Computed values

1. (110)-oriented cubic GaAs surface, 8.0 Å thick: vdW-DF-C09 calculated smallest direct gap 1.249 eV; vs measured: bulk GaAs (sphalerite, F-43m): band gap 1.43 eV (at Γ)
2. (11-20)-oriented delafossite CuInO2 surface in R-3m, #166, 10.1 Å thick: hybrid DFT (HSE06) calculated smallest direct gap 1.402 eV
3. Janus SnSSe: HSE06@PBE calculated smallest direct gap 2.138 eV
4. ZnI2 in P42/nmc: HSE06@PBE calculated smallest direct gap 3.352 eV; vs measured: ZnI2 (I41/acd): band gap 4.75 eV
5. (11-20)-oriented trigonal In2AsSb surface in P3m1, #156, 6.8 Å thick: hybrid DFT (HSE06) calculated smallest direct gap 1.576 eV; vs measured: InAs0.50Sb0.50 (alloy, zinc blende, F-43m): band gap 0.11 eV (film, 5 K, magneto-infrared transmission)
6. zinc-blende GaN in F-43m, (110) surface, 8.0 Å film: PBE0@PBE calculated smallest direct gap 3.492 eV; vs measured: bulk GaN (zinc blende, F-43m): band gap 3.28 eV (direct)
7. Ga2InPAs2 in I-4m2, (100) surface, 8.1 Å film: HSE06@PBE calculated smallest direct gap 1.713 eV
8. (0001)-oriented corundum-type Ga2O3 surface, 6.7 Å thick: PBE+D3(BJ) calculated smallest direct gap 3.204 eV; vs measured: bulk Ga2O3 (α (corundum), R-3c): smallest direct gap 5.3 eV
9. (010)-oriented monoclinic Sc4AlInN6 surface in C2/m, #12, 9.4 Å thick: HSEsol calculated smallest direct gap 1.982 eV
10. (11-20)-oriented trigonal Sn2GeSeTe2 surface in P3m1, #156, 6.4 Å thick: HSE06@PBE calculated smallest direct gap 0.862 eV
11. CdHgAsI in R3m, (11-20) surface, 4.4 Å film: vdW-DF-cx calculated smallest direct gap 2.801 eV
12. (001)-oriented orthorhombic Li9Bi2Sb surface in Immm, #71, 21.0 Å thick: HSE06@PBE calculated smallest direct gap 1.151 eV
13. (001)-oriented monoclinic ZrS2 surface in P2_1/c, #14, 12.4 Å thick: HSE06@PBE calculated smallest direct gap 2.183 eV
14. r-BN: HSE06@PBE calculated smallest direct gap 6.120 eV; vs measured: BN (hexagonal layered, P63/mmc): smallest direct gap 6.36 eV (film, 300 K, photocurrent excitation spectroscopy)
15. ST12 Ge: HSE06@PBE calculated smallest direct gap 0.652 eV
16. matlockite (PbFCl) in P4/nmm, (100) surface, 6.1 Å film: DFT (PBE) calculated smallest direct gap 3.442 eV; vs measured: bulk PbFCl (P4/nmm): band gap 5.2 eV (single crystal, reflection spectroscopy)
17. trigonal MgZn2Te3 in P3m1, #156: DFT-LDA calculated smallest direct gap 1.133 eV
18. monoclinic TaNbO5 in Cm, #8: DFT (PBE) calculated smallest direct gap 2.824 eV
19. (100)-oriented tetragonal ZrTiO4 surface in I-4m2, #119, 9.7 Å thick: PW91 calculated smallest direct gap 2.682 eV; vs measured: bulk ZrTiO4 (alloy, Pbcn): band gap 3.65 eV (diffuse reflectance at room temperature)
20. alpha-SnSe in Pnma: HSE06@PBE calculated smallest direct gap 1.117 eV; vs measured: smallest direct gap 1.3 eV (bulk)
21. hexagonal ZrSiC2 in P6_3mc, #186: HSE06@PBE calculated smallest direct gap 1.663 eV
22. chalcopyrite CdSnP2 in I-42d, (110) surface, 6.3 Å film: optB88-vdW calculated smallest direct gap 0.780 eV; vs measured: bulk CdSnP2 (chalcopyrite, I-42d): band gap 1.17 eV
23. (11-20)-oriented hexagonal Al2CO surface in P-6m2, #187, 3.5 Å thick: HSE06@PBE calculated smallest direct gap 3.561 eV
24. (010)-oriented orthorhombic SnSiO4 surface in Cmmm, #65, 16.1 Å thick: DFT (PBEsol) calculated smallest direct gap 1.618 eV
25. CsI3 in Pnma, (001) surface, 5.2 Å film: hybrid DFT (HSE06) calculated smallest direct gap 3.069 eV; vs measured: bulk CsI3 (Pnma): band gap 1.79 eV (single crystal)
26. GaAl3N4 in Cm, (010) surface, 6.3 Å film: HSE06@PBE calculated smallest direct gap 3.819 eV; vs measured: Al0.75Ga0.25N (alloy, wurtzite, P63mc): band gap 5.25 eV (film, 300 K, deep-UV photoluminescence)
27. (100)-oriented monoclinic Li2HfO3 surface in C2/m, #12, 18.7 Å thick: DFT-LDA calculated smallest direct gap 4.647 eV
28. diaspore (HAlO2) in Pnma, #62, (010)-oriented surface, 4.3 Å thick: WC calculated smallest direct gap 3.885 eV
29. monoclinic Pb5Se2Te3 in C2/m, #12: DFT (PBEsol) calculated smallest direct gap 0.377 eV
30. gray antimony (Sb), (0001)-oriented surface, 3.7 Å thick: PW91+SOC calculated smallest direct gap 0.783 eV
31. zinc-blende AlN: r2SCAN+D3(BJ) calculated smallest direct gap 4.696 eV; vs measured: AlN (F-43m): smallest direct gap 5.93 eV (film, spectroscopic ellipsometry)
32. rock-salt ZnO in Fm-3m, (110) surface, 6.0 Å film: hybrid DFT (HSE06) calculated smallest direct gap 1.547 eV; vs measured: bulk ZnO (wurtzite, P63mc): band gap 3.2 eV